Simulation summary

## V7Cr (space group I4/mmm), +1.5% biaxial strain in the (001) plane
hybrid DFT (HSE06) results
mean atomic volume: 12.8 Å^3/atom

## CsSrI3 (space group Cmcm, orthorhombic)
PET-OMat-S (machine-learned potential) results
mean atomic volume: 50.4 Å^3/atom

## SrCa2Au3 (space group P4/mmm, tetragonal)
r2SCAN+SOC results
mean atomic volume: 24.5 Å^3/atom

## Hf6Ag5Au (space group Cmm2, orthorhombic)
DFT (r2SCAN) results
mean atomic volume: 19.3 Å^3/atom

## ZrNb5 (space group Cmmm), at 7.5 GPa
DFT-PBEsol results
mean atomic volume: 17.4 Å^3/atom

## Ba2Mg2AlGa5 (space group C222)
hybrid DFT (HSE06) results
mean atomic volume: 23.9 Å^3/atom

## CaPdGeSi2 (space group I4mm)
DFT (r2SCAN) results
mean atomic volume: 18.4 Å^3/atom

## AuGaSe2 (space group P42/m), -1% biaxial strain in the (110) plane
hybrid DFT (HSE06) results
mean atomic volume: 33.9 Å^3/atom

## ScCoMnGe2 (space group F222, orthorhombic)
hybrid DFT (HSE06) results
remark: doubtful
mean atomic volume: 16.4 Å^3/atom

## LuZnNO (space group P4/mmm, tetragonal)
hybrid DFT (HSE06) results
mean atomic volume: 12.0 Å^3/atom

## TiRu3C2N2 (space group I4/mmm, tetragonal)
DFT (r2SCAN) results
mean atomic volume: 9.8 Å^3/atom

## wurtzite BP (space group P6_3mc, hexagonal), uniaxial [0001] strain of -1.2%
DFT (r2SCAN) results
mean atomic volume: 11.5 Å^3/atom
experiment: unstrained BP (F-43m): volume = 11.77 Å³/atom (diffraction)

## BaS3 (space group C2/m, monoclinic)
DFT-PBEsol results
mean atomic volume: 23.9 Å^3/atom
experiment: BaS3 (P21212): volume = 24.16 Å³/atom (diffraction)

## CsGaS2 (space group C2, monoclinic)
DFT (LDA) results
remark: doubtful
mean atomic volume: 31.2 Å^3/atom
experiment: CsGaS2 (C2/c): volume = 30.83 Å³/atom (diffraction)

## BeAu2GeO4 (space group I-4)
SevenNet-0 (machine-learned potential) results
mean atomic volume: 12.6 Å^3/atom

## Ag2CuTaTe4 (space group P-42m, tetragonal), at 1.5 GPa
DFT-PBEsol results
mean atomic volume: 27.6 Å^3/atom

## Sc2BaSnO6 (space group R3, rhombohedral)
MACE-MPA-0 (machine-learned potential) results
mean atomic volume: 13.9 Å^3/atom

## TiRhCu (space group C2/c), +1.5% biaxial strain in the (010) plane
BLYP results
mean atomic volume: 15.1 Å^3/atom

## La2C2N4ClF (space group Pm)
SCAN+rVV10 results
mean atomic volume: 15.0 Å^3/atom

## W4Si3Ge5 (space group Imm2), at 10 GPa
r2SCAN+SOC results
mean atomic volume: 13.8 Å^3/atom

## Na2Rh (space group Fm-3m, cubic), at 4 GPa
SCAN results
remark: doubtful
mean atomic volume: 22.2 Å^3/atom

## MnGa (space group P2_13, cubic)
PET-OMat-S (machine-learned potential) results
mean atomic volume: 14.0 Å^3/atom

## Bi2Te5 (space group C2/m, monoclinic)
r2SCAN+D3(BJ) results
mean atomic volume: 35.6 Å^3/atom

## BaZnO2 (space group P3_121, trigonal), uniaxial [0001] strain of -2.4%
rigid-ion Morse (force field) results
mean atomic volume: 16.9 Å^3/atom
experiment: unstrained BaZnO2 (P3121): volume = 16.84 Å³/atom (diffraction)